Simulation summary

HSE06 run on Zn4Sr3As2O4 [#139] finished: calculated band gap = 1.1 eV
r²SCAN run on RhFe3 [#129] finished: volume = 13 Å³/atom
r²SCAN run on AlPtNb [#194] finished: volume = 16 Å³/atom
r²SCAN run on BiNi4Nb [#129] finished: mean surface energy of the equilibrium shape = 0.33 J/m², share of the equilibrium shape on its main form of face = 87 %, flatness of the equilibrium shape = 12.11, elongation of the equilibrium shape = 1, sphericity of the equilibrium shape = 0.40
PBEsol run on La3Sc2Ga3O12 [Ia-3d] finished: calculated least direct gap = 3.36 eV
r2SCAN+rVV10 run on Li3Ca2AlAs2Se2 [P2/m] finished: density = 3.47 g/cm³, energy above competing phases = -9 meV/atom, cohesive energy = 3.87 eV/atom
PET-OMat corrected by r2SCAN, by classical dynamics run on TiCuS2 [#160], element: Cu, temperature: 600, vacancies: 0 finished: log tracer diffusion coefficient of Cu (or its upper limit) at 600 K in the perfect crystal = -6.28 log₁₀ of cm²/s, activation energy of Cu's diffusion in the perfect crystal, in dynamics under a potential corrected by DFT = 0.37 eV
MS2 run on Sr7Mg5Si8O28 [P1] finished: magnetic moment = 0.0 μB/atom
r²SCAN run on Ru15CoSi16 [#225] finished: formation energy = -0.6 eV/atom
r²SCAN run on Mg3KSbTe2 [#194] finished: density = 3.49 g/cm³, energy above competing phases = 10 meV/atom, cohesive energy = 2.79 eV/atom
r2SCAN+U run on Mo2CuO7 [#2], (10-1) face, on: anion finished: adsorption energy of H on an anion = -0.81 eV
r²SCAN run on LuBa2Si2O2S4F3 [#123] finished: density = 3.78 g/cm³, energy above competing phases = 173 meV/atom, cohesive energy = 5.36 eV/atom
r²SCAN run on GaFe2B2 [#65] finished: formation energy = -0.1 eV/atom
r2SCAN+rVV10 run on RbNbSe2 [P63/mmc] finished: density = 5.88 g/cm³, energy above competing phases = 63 meV/atom, cohesive energy = 4.39 eV/atom
r²SCAN run on PtCu6O8 [#47] (remark: the magnetic order is undecided) finished: magnetic moment = 0.0 μB/atom
r²SCAN run on Zr5Pd6Sn9 [Pnna] finished: shear modulus = 52 GPa, Young's modulus = 134 GPa
r²SCAN run on Ti4N5H [#79] finished: volume = 9 Å³/atom
HSE06 run on Co2Mg7O9 [#12] finished: largest atomic moment = 2.60 μB, magnetisation = 0.00 T, lead of parallel spins over the best other order = -46 meV per magnetic atom
r²SCAN run on InN finished: shear modulus = 57 GPa, Young's modulus = 150 GPa
HSE06 run on bismuthinite (Bi2S3) [#62] finished: calculated band gap = 1.8 eV [measured: band gap 1.3 eV (orthorhombic)]
r²SCAN run on Li2Sc3Zr5N9 [P2/m] finished: density = 5.62 g/cm³, energy above competing phases = 44 meV/atom, cohesive energy = 6.40 eV/atom, states at Fermi level = 0.17 per eV per atom
HSE06+D3 run on InSeO5H [#14] finished: calculated least direct gap = 4.67 eV, calculated band gap with spin-orbit coupling = 4.53 eV, density = 4.81 g/cm³, energy above competing phases = 30 meV/atom
HSEsol run on Ta4CuBi10LaO28 [#1] finished: calculated band gap = 1.2 eV
r²SCAN run on tetragonal TiEuO3, (100) face finished: adsorption energy of whole NH3 in r2SCAN = -1.06 eV